First-principles data

Task: estimate the r2SCAN+U+rVV10 result for FeTlLiCl$_{5}$ in C2/c.
Answer: ΔE$_{f}$ -1.31 eV per atom

Q: What does r²SCAN give for AlY$_{9}$Si$_{3}$S$_{21}$ in R3?
A: The ΔE$_{f}$ is -1.90 eV per atom.

Task: estimate the r2SCAN+U result for K2Ce2CoO6 in C2/m, no. 12.
Answer: ΔE$_{f}$ -2.61 eV per atom

Q: What does r²SCAN give for Rb2CaZn3F12 in R-3m?
A: The ΔE$_{f}$ is -2.69 eV per atom.

Q: What does r²SCAN give for VSrF$_{7}$ in P2$_{1}$/m?
A: The ΔE$_{f}$ is -3.34 eV per atom.

Task: estimate the r²SCAN result for Ti2AlSn3 in Amm2.
Answer: ΔE$_{f}$ -0.23 eV per atom

Task: estimate the r²SCAN result for GaNiDy$_{3}$Se$_{7}$ in P6$_{3}$.
Answer: ΔE$_{f}$ -1.56 eV per atom

Task: estimate the r2SCAN+rVV10 result for In$_{3}$K$_{2}$CsBr$_{6}$ in C2/m.
Answer: ΔE$_{f}$ -1.33 eV per atom

Task: estimate the r²SCAN result for Ga$_{5}$NiCo$_{4}$ in P4/mmm.
Answer: ΔE$_{f}$ -0.22 eV per atom

Q: What does r²SCAN give for PtRh$_{2}$Mg$_{3}$GdLa$_{2}$ in Amm2?
A: The ΔE$_{f}$ is -0.73 eV per atom.

Task: estimate the r²SCAN result for α-SrSi$_{2}$.
Answer: ΔE$_{f}$ -0.42 eV per atom
As measured, SrSi2 (I41/amd) has a formation enthalpy of -120.9 kJ/mol (298 K, Knudsen effusion mass spectrometry and weight loss).

Task: estimate the r2SCAN+U result for FeCoLaCaO$_{6}$ in Pc.
Answer: ΔE$_{f}$ -2.40 eV per atom